Crystal & Space group & System & observed & Functional & Remark & Result \\
\hline
trigonal MnFe(10$\bar{1}$0) slab & P$\bar{3}$m1, no. 164 & 4.2-Å-thick slab & - & PBEsol+SOC & doubtful & E$_{surf}$ 3.21 J/m² \\
orthorhombic HfRuSi(010) slab & Pnma, no. 62 & 6.1-Å-thick slab & - & HSE06 & - & work function φ 4.47 eV \\
HfNi6Ge6 & P6/mmm & (10-11) surface, 7.6 Å film & - & BEEF-vdW & doubtful: it includes the strain energy of another functional's geometry & E$_{surf}$ 1.18 J/m² \\
rhombohedral Li$_{4}$ZnN$_{2}$ & R$\bar{3}$m, no. 166 & neutral interstitial O atom, pure-element reservoirs, 28-atom supercell & - & MS1 & doubtful: it includes the strain energy of another functional's geometry & E$_{form}$ -0.91 eV \\
monoclinic BaSiP$_{2}$O$_{8}$ & C2/m, no. 12 & substitutional As impurity at the P site, 1 out of 8 & - & PBEsol & doubtful: the cell isn't fully relaxed & computed max. energy gap near E$_{F}$ 4.842 eV; computed occupied-unoccupied gap 4.842 eV \\
trigonal Co$_{3}$Pd$_{2}$ & P3m1, no. 156 & substitutional Ag impurity at the Pd site (site 2 of 4), 8.33% Ag substitution & - & r²SCAN & - & unit cell dimension a 2.643 Å; lattice parameter c 21.03 Å; average distance from the impurity site to the 12 nearest atoms 2.708 Å; relative change in volume per atom 0.466 % \\
tetragonal Sn$_{3}$PbSSeTe$_{2}$ & I4mm, no. 107 & - & - & rMS-RPBEl & doubtful: it includes the strain energy of another functional's geometry & E$_{f}$ -0.27 eV per atom \\
Ca3STe2 & P63/mmc & - & - & PBEsol & - & hole effective mass m$_{h}$* harmonically averaged over directions 0.339 mₑ; isotropic shear modulus μ (Hill approximation) 25.28 GPa; Hill-averaged Young's modulus 63.92 GPa; C$_{11}$ 76.04 GPa; C$_{12}$ 28.21 GPa \\
Ga6Te3SeS2 & Cm & sheet, 2 layers & - & r2SCAN+D3(BJ) & - & average nearest-neighbour interatomic distance 2.450 Å; vertical height h between the lowest and highest atoms 12.83 Å; mean interlayer d-spacing 7.464 Å \\
L12 Fe$_{3}$Ga & - & substitutional Pt impurity at the Fe site, 16.7% Pt substitution & - & PBEsol & - & density of states N(E) averaged over approximately E$_{F}$ ± 0.4 eV 0.666 states/eV per atom; spin polarisation of the electronic states near the Fermi level -49.38 %; total spin moment per cell 12.08 Bohr magnetons; max. atomic spin moment m$_{s}$ 2.497 Bohr magnetons \\
Y3AuAl3Si2 & P31m & neutral Si interstitial, 27-atom cell & - & r²SCAN & - & density of states N(E) averaged over approximately E$_{F}$ ± 0.4 eV 0.381 states/eV per atom \\
MoCr2 & P63/mmc & - & - & r²SCAN & - & atomic volume 12.9 Å^3/atom \\
orthorhombic Au$_{6}$Ag$_{2}$Ge & Cmmm, no. 65 & - & - & PET-OMat-S (machine-learned potential) & - & E$_{f}$ 0.00 eV per atom \\
cubic TaSn & P2$_{1}$3, no. 198 & - & - & optB88-vdW & - & atomic volume 20.7 Å^3/atom \\
orthorhombic GdF$_{3}$(100) slab & - & 9.8-Å-thick slab & - & r²SCAN & - & max. atomic spin moment m$_{s}$ 6.933 Bohr magnetons \\
cubic FeRhPdZn & F$\bar{4}$3m, no. 216 & - & - & PBEsol & - & atomic volume 13.3 Å^3/atom \\
rhombohedral RbCd$_{4}$P$_{2}$As & R$\bar{3}$m, no. 166 & - & - & SCAN & doubtful: it includes the strain energy of another functional's geometry & E$_{f}$ -0.28 eV per atom \\
monoclinic ordered InSe$_{0.125}$S$_{0.875}$ & Pm, no. 6 & substitutional O impurity at the S site (site 4 of 7), 1 out of 14 & - & r2SCAN0 & - & computed max. energy gap near E$_{F}$ 3.029 eV; computed occupied-unoccupied gap 3.029 eV \\
orthorhombic GdTi$_{2}$Ir$_{2}$ & Fmmm, no. 69 & - & - & PBEsol & - & magnetic moment per atom 1.49 μB per atom \\
L12 ScIr$_{3}$ & Pm$\bar{3}$m, no. 221 & - & - & SOGGA & - & atomic volume 14.7 Å^3/atom \\
rhombohedral Sr$_{3}$NiIrO$_{6}$ & R$\bar{3}$c, no. 167 & - & ordered moment = 1.5 μB (rhombohedral chain structure (K4CdCl6-type), for Ni, 2 K, neutron powder diffraction) & r²SCAN & - & max. atomic spin moment m$_{s}$ 1.655 Bohr magnetons \\
orthorhombic ZrNiSi(100) slab & Imm2, no. 44 & 5.9-Å-thick slab & - & LDA & doubtful: it includes the strain energy of another functional's geometry & E$_{surf}$ 2.57 J/m² \\
orthorhombic Ag$_{2}$AsSe$_{3}$(010) slab & Imm2, no. 44 & 12.0-Å-thick slab & - & PBEsol & - & work function φ 5.23 eV \\
monoclinic V$_{5}$Pd & C2/m, no. 12 & - & - & r2SCAN+SOC & - & computed band gap E$_{g}$ 0.00 eV \\